Calculated properties

* (100) Cu2GeSSe2 surface [Cmc21, No. 36], t_film = 17.3 Å: HSEsol+SOC calculated smallest valence-to-conduction band gap at the same k-point 1.282 eV
* Ba2ThS6 [P42/nmc], (100) surface, 8.2 Å film: HISS calculated smallest valence-to-conduction band gap at the same k-point 2.308 eV [expt.: bulk Ba2ThS6 (P42/nmc): band gap 2.46 eV (optical measurement)]
* (100) ZnSrSb2 surface [I4/mmm, No. 139], t_film = 4.4 Å: HISS calculated smallest valence-to-conduction band gap at the same k-point 0.998 eV
* (11-20) TiCdTeO6 surface [P312, No. 149], t_film = 7.7 Å: DFT-HSE06 calculated smallest valence-to-conduction band gap at the same k-point 3.693 eV
* K3LaBr6 [R-3], (11-20) surface, 12.4 Å film: rev-vdW-DF2 calculated smallest valence-to-conduction band gap at the same k-point 3.425 eV
* Sb4SSeTe4 [Cm], sheet, 1 layer: HSE06@PBE calculated smallest valence-to-conduction band gap at the same k-point 1.201 eV
* BiAg2SbSe4 [Imma, No. 74]: r²SCAN+SOC calculated smallest valence-to-conduction band gap at the same k-point 1.051 eV
* (010) lanthanum niobate surface [P2/c, No. 13], t_film = 5.7 Å: DFT-r2SCAN calculated smallest valence-to-conduction band gap at the same k-point 4.617 eV [expt.: bulk LaNbO4 (monoclinic fergusonite, C2/c): band gap 4.35 eV (powder, UV-vis diffuse reflectance)]